GaMnGe in No. 129, (100)-plane biaxial strain: -3.6%, cell clamped out of plane by PBEsol → density of states within about 0.2 eV of the Fermi level 0.601 states/eV per atom, spin polarisation near the Fermi level -64.12 %, largest spin moment on one atom 1.595 μB, energy relative to the unstrained cell 39.37 meV/atom, mean in-plane stress, positive in tension -13.76 GPa [experiment: unstrained GaMnGe (Cu2Sb type, P4/nmm): ordered moment 1.66 μB (for Mn, M(I) site)]
In$_4$BP$_4$Sb in No. 160, at p = 3 GPa by PBEsol (remark: doubtful) → density of states within about 0.2 eV of the Fermi level 0.145 states/eV per atom
Al$_3$CuRh$_2$ in No. 164 by PBEsol → density of states within about 0.2 eV of the Fermi level 0.463 states/eV per atom, Drude plasma energy (mean over directions) 6.263 eV, Drude plasma energy (in the basal plane) 6.268 eV, Drude plasma energy (along c) 6.253 eV, resistivity times mean free path, ρλ (mean over directions) 8.763 10⁻¹⁶ Ω m², resistivity times mean free path, ρλ (in the basal plane) 8.884 10⁻¹⁶ Ω m²
InPt$_2$Y$_2$ in No. 71 by mBEEF → density of states within about 0.2 eV of the Fermi level 0.521 states/eV per atom
WTi in No. 227, in the unit cell of VW by r²SCAN → density of states within about 0.2 eV of the Fermi level 1.301 states/eV per atom, mean Fermi velocity 4.658 10⁵ m/s
A15 InNb$_3$ by PBEsol → density of states within about 0.2 eV of the Fermi level 1.561 states/eV per atom
Zn$_2$Rh$_4$HfSi in No. 123 by WC → density of states within about 0.2 eV of the Fermi level 0.220 states/eV per atom
L12 Fe3Ga in Pm-3m, -1% biaxial strain in the (001) plane by HSE06 → density of states within about 0.2 eV of the Fermi level 0.368 states/eV per atom, spin polarisation near the Fermi level -32.02 %, largest spin moment on one atom 3.056 μB, energy relative to the unstrained cell -14.50 meV/atom, mean in-plane stress, positive in tension 3.203 GPa [experiment: unstrained Fe3Ga (Fm-3m): ordered moment 2.5 μB (for Fe)]